KCaAs (space group P63/mmc) by HSEsol → magnetic moment 0.00 Bohr magnetons per atom
Pb2SnGeTe4 (space group P4/mmm) by HSE → theoretical band gap 0.00 eV
Be3N2 (space group P63/mmc) by r²SCAN → compression modulus 223 GPa
LuUO4 (space group No. 141) by r²SCAN → V/N 12.4 Å³ per atom
Hf6O9N2 (space group P1) by GGA-PBE → calculated density 9.68 g/cm³, E_coh 7.58 eV atom⁻¹
Ba2CaF6 (space group No. 225) by HSE → theoretical smallest direct gap 8.04 eV, calculated density 4.73 g/cm³, E_hull (compound itself excluded from the hull) 307 meV/atom
half-Heusler LaPtBi by r2SCAN+rVV10 → V/N 27.4 Å³ per atom
Tl4OCl2 (space group P4/mmm) by HSE → theoretical smallest direct gap 1.98 eV
Cs2WCl6 (space group No. 139) by r2SCAN+rVV10 → degree of spin polarisation of a current flowing in the best direction 0.0 %, maximum altermagnetic splitting ΔE_max 0.00 eV, average altermagnetic spin splitting 0.000 eV
Ti5V2B12 (space group No. 71) by r²SCAN → calculated density 4.78 g/cm³, E_hull (compound itself excluded from the hull) 14 meV/atom, E_coh 6.69 eV atom⁻¹, N(EF) 0.14 per eV per atom
Zr3Ti2GaAl3 (space group P63/mcm) by r²SCAN → V/N 18.6 Å³ per atom
Cs2V2HBr5 (space group Ama2) by r²SCAN → calculated density 4.14 g/cm³, E_hull (compound itself excluded from the hull) 46 meV/atom, E_coh 3.42 eV atom⁻¹
CuPN2 (space group I-42d) by r2SCAN+rVV10 → heat of formation -0.33 eV atom⁻¹
Th(SO4)2 (space group No. 119) by r2SCAN+rVV10 → calculated density 4.79 g/cm³, E_hull (compound itself excluded from the hull) 39 meV/atom, E_coh 5.47 eV atom⁻¹ [measured: Th(SO4)2 (phase not stated): density = 4.22 g/cm³]
CdVF4 (space group P2/c) by HSE → theoretical smallest direct gap 1.66 eV
TlInTeSe (space group No. 69) by rev-vdW-DF2 → heat of formation -0.42 eV atom⁻¹
BiIrF6 (space group No. 148) by r²SCAN → calculated density 7.15 g/cm³, E_hull (compound itself excluded from the hull) 54 meV/atom
NiSeO3 (space group Pnma) by r²SCAN → calculated density 5.66 g/cm³, E_coh 4.12 eV atom⁻¹
Ti5Mn7H3 (space group P3) by r²SCAN → magnetic moment 0.62 Bohr magnetons per atom
CrB3O6 (space group No. 176) by r2SCAN+U → magnetic moment 0.00 Bohr magnetons per atom
ThMnGe2 (space group No. 63) by r²SCAN → calculated density 8.81 g/cm³, E_hull (compound itself excluded from the hull) 70 meV/atom, E_coh 4.79 eV atom⁻¹, N(EF) 0.53 per eV per atom
Mg7NiO8 (space group No. 123) by r2SCAN+U → calculated density 3.99 g/cm³, E_hull (compound itself excluded from the hull) 1 meV/atom
BaAl2Se4 (space group No. 125) by r2SCAN+rVV10 → magnetic moment 0.00 Bohr magnetons per atom
Tl2GeBr4Cl2 (space group No. 44) by HSE → theoretical smallest direct gap 1.67 eV
PuCrH8 (space group P4/nnc) by r²SCAN → V/N 7.4 Å³ per atom
Fe3Co (space group R-3m) by r²SCAN → calculated density 8.18 g/cm³, E_hull (compound itself excluded from the hull) 7 meV/atom, E_coh 4.81 eV atom⁻¹, N(EF) 0.36 per eV per atom
ThAu2In (space group Fm-3m) by GGA-PBEsol → V/N 22.1 Å³ per atom [measured: volume = 22.09 Å³/atom (diffraction)]
LaPtAuSn (space group F-43m) by GGA-PBE → heat of formation -0.74 eV atom⁻¹
LaFeSnH (space group No. 129) by r²SCAN → V/N 19.1 Å³ per atom
Cs3TlMo2O8 (space group P-3m1), gap: HSE06, wavelength: 589, thickness: 500 by r2SCAN with independent particles and HSE06's gap, where absorption reaches 1 per μm (remark: by direct transitions alone, 0.08 eV above the indirect gap) → threshold energy hν for an absorption coefficient of 1 per micron 5.73 eV
AgFePdF6 (space group No. 51) by r2SCAN+U → heat of formation -1.86 eV atom⁻¹
perovskite KNiF3 (space group No. 221) by r2SCAN+rVV10 → magnetic energy difference ΔE = E_other − EFM (lowest-energy other order) -120 meV per magnetic atom